Calculated properties

Nb$_{2}$LiNaO$_{6}$ (R3), neutral point defect Li$_{\mathrm{Nb}}$ (site 1 of 2), 40-atom cell; DFT-PBEsol; theoretical widest gap near the Fermi level 2.088 eV; theoretical gap between filled and empty levels 0.000 eV
Al$_{2}$Ga$_{2}$InP$_{5}$ (Imm2); DFT (LDA); theoretical widest gap near the Fermi level 1.316 eV; theoretical gap between filled and empty levels 1.316 eV
Ca$_{2}$BaPAs (P4mm); WC; theoretical widest gap near the Fermi level 1.652 eV; theoretical gap between filled and empty levels 1.652 eV
LuH$_{3}$O$_{3}$ (P6$_{3}$), point defect Sr$_{\mathrm{Lu}}$, 1 in 4; DFT-PBEsol (remark: doubtful: the moment doesn't fit the electron count, so bands are partly filled on this k-mesh); theoretical widest gap near the Fermi level 3.766 eV; theoretical gap between filled and empty levels 0.000 eV
HfZrTi2O8 (C222), neutral Hf-on-Ti antisite, 36-atom cell; DFT-HSE06; theoretical widest gap near the Fermi level 4.202 eV; theoretical gap between filled and empty levels 4.202 eV
AlInMgO$_{4}$ (R3m); DFT-HSE06; theoretical widest gap near the Fermi level 4.081 eV; theoretical gap between filled and empty levels 4.081 eV
Sc$_{5}$YN$_{6}$ (P2/m), neutral point defect V$_{\mathrm{N}}$ (site 1 of 4), 24-atom cell; DFT-PBE; theoretical widest gap near the Fermi level 0.390 eV; theoretical gap between filled and empty levels 0.000 eV
SrHfC3N6 (R3); DFT-PBEsol; theoretical widest gap near the Fermi level 3.578 eV; theoretical gap between filled and empty levels 3.578 eV
Zn$_{3}$Mg$_{2}$Te$_{5}$ (R3m), point defect As$_{\mathrm{Te}}$ (site 4 of 5), 1 in 20; DFT-r2SCAN; theoretical widest gap near the Fermi level 1.969 eV; theoretical gap between filled and empty levels 0.000 eV
half-Heusler NiScSb (F$\bar{4}$3m), neutral point defect V$_{\mathrm{Sc}}$, 24-atom cell; DFT (LDA); theoretical widest gap near the Fermi level 0.389 eV; theoretical gap between filled and empty levels 0.000 eV [experiment: undoped NiScSb (F-43m): band gap = 0.38 eV (Arrhenius fit of resistivity)]
Zn$_{2}$SeTe (P$\bar{4}$m2), point defect Cd$_{\mathrm{Zn}}$, 1 in 16; DFT (LDA); theoretical widest gap near the Fermi level 0.852 eV; theoretical gap between filled and empty levels 0.852 eV [experiment: undoped ZnSe0.5Te0.5 (alloy, F-43m): band gap = 2.12 eV]
CuAg$_{3}$I$_{4}$ (P$\bar{4}$3m); PBE+D3; theoretical widest gap near the Fermi level 1.103 eV; theoretical gap between filled and empty levels 1.103 eV
InGaSSe (R3m); PBE0; theoretical widest gap near the Fermi level 2.164 eV; theoretical gap between filled and empty levels 2.164 eV
K2PtCl4 (P4/mmm), neutral K vacancy, 28-atom cell; BLYP; theoretical widest gap near the Fermi level 1.710 eV; theoretical gap between filled and empty levels 0.000 eV
CrF$_{2}$ (P2$_{1}$/c), point defect O$_{\mathrm{F}}$, under -1.2% of biaxial strain in the (100) plane, 4.17% O; DFT-PBE (remark: doubtful); theoretical widest gap near the Fermi level 0.330 eV
BeCd$_{5}$S$_{3}$Se$_{3}$ (P3m1), point defect P$_{\mathrm{S}}$ (site 1 of 3), 1 in 12; RPBE (remark: doubtful: the moment doesn't fit the electron count, so bands are partly filled on this k-mesh); theoretical widest gap near the Fermi level 0.869 eV; theoretical gap between filled and empty levels 0.000 eV
wurtzite BAs (P63mc); HSE06@PBE; theoretical widest gap near the Fermi level 1.792 eV; theoretical gap between filled and empty levels 1.792 eV [experiment: BAs (zincblende, F-43m): band gap = 1.83 eV (single crystal, UV-Vis transmission)]
Sb$_{2}$AsNF (C2/m), neutral point defect F$_{\mathrm{i}}$, 30-atom cell; revPBE+D3; theoretical widest gap near the Fermi level 0.278 eV; theoretical gap between filled and empty levels 0.000 eV
ZnCdSeTe (Cm), neutral point defect Zn$_{\mathrm{Cd}}$ (site 2 of 3), 24-atom cell; HSE06@PBE; theoretical widest gap near the Fermi level 0.827 eV; theoretical gap between filled and empty levels 0.827 eV
PtSe$_{2}$, neutral point defect V$_{\mathrm{Pt}}$ in a sheet, 36-atom cell; DFT-HSE06; theoretical widest gap near the Fermi level 1.062 eV; theoretical gap between filled and empty levels 1.062 eV
Al$_{2}$In$_{3}$PAs$_{4}$ (Cm), neutral point defect P$_{\mathrm{As}}$ (next to 4 In), 30-atom cell; HSE06@PBE; theoretical widest gap near the Fermi level 1.236 eV; theoretical gap between filled and empty levels 1.236 eV
cubic BaCl$_{2}$ (Fm$\bar{3}$m), neutral point defect Cu$_{\mathrm{i}}$, 24-atom cell; PBE+D3(BJ); theoretical widest gap near the Fermi level 1.780 eV; theoretical gap between filled and empty levels 0.564 eV
rock-salt SnSe (Fm-3m), Bi substituting for Sn, 25% Bi; revPBE; theoretical widest gap near the Fermi level 0.309 eV; theoretical gap between filled and empty levels 0.000 eV [experiment: undoped SnSe (orthorhombic, Pnma): band gap = 0.9 eV]
elpasolite YNaCs$_{2}$F$_{6}$ (Fm$\bar{3}$m); DFT-r2SCAN; theoretical widest gap near the Fermi level 8.106 eV; theoretical gap between filled and empty levels 8.106 eV
HfGe$_{2}$SiO$_{8}$ (Cmmm), neutral point defect V$_{\mathrm{O}}$ (next to 2 Ge and 1 Si), 24-atom cell; DFT-PBE; theoretical widest gap near the Fermi level 1.272 eV; theoretical gap between filled and empty levels 1.272 eV
K2TiF6 (P-3m1), Ba substituting for K, 1 in 6; RPBE; theoretical widest gap near the Fermi level 4.933 eV; theoretical gap between filled and empty levels 0.000 eV
Sr2GaVO6 (Fm-3m), Cl substituting for O, 1 in 24; DFT-PBEsol; theoretical widest gap near the Fermi level 1.044 eV; theoretical gap between filled and empty levels 0.059 eV
Ga5PAs4 (Cm); HSE06@PBE; theoretical widest gap near the Fermi level 1.488 eV; theoretical gap between filled and empty levels 1.488 eV [experiment: GaP0.2As0.8 (alloy, F-43m): band gap = 1.67 eV (polycrystal, 1e+17 carriers per cm³, 300 K, direct, electroreflectance)]
Ga4Se3S (P3m1), neutral Ga-on-S antisite, under -2.4% of biaxial strain in the (0001) plane, 32-atom cell; DFT (LDA) (remark: doubtful: the moment doesn't fit the electron count, so bands are partly filled on this k-mesh); theoretical widest gap near the Fermi level 0.203 eV; theoretical gap between filled and empty levels 0.000 eV
open-framework Si (Si24), neutral point defect V$_{\mathrm{Si}}$ (site 3 of 3), 60-atom cell; SCC-DFTB (tight binding) (remark: doubtful); theoretical widest gap near the Fermi level 0.733 eV [experiment: undoped Si (orthorhombic o-Si24 (CAS zeolite type), Cmcm): band gap = 1.3 eV (quasidirect, approximate)]
ScGe$_{2}$SbTe$_{5}$ (P3m1), neutral point defect V$_{\mathrm{Ge}}$ (site 2 of 2), 36-atom cell; DFT-r2SCAN; theoretical widest gap near the Fermi level 0.485 eV; theoretical gap between filled and empty levels 0.000 eV
ZrHfO$_{4}$ (Pc), neutral point defect V$_{\mathrm{Zr}}$, 24-atom cell; vdW-DF-C09; theoretical widest gap near the Fermi level 3.648 eV; theoretical gap between filled and empty levels 0.000 eV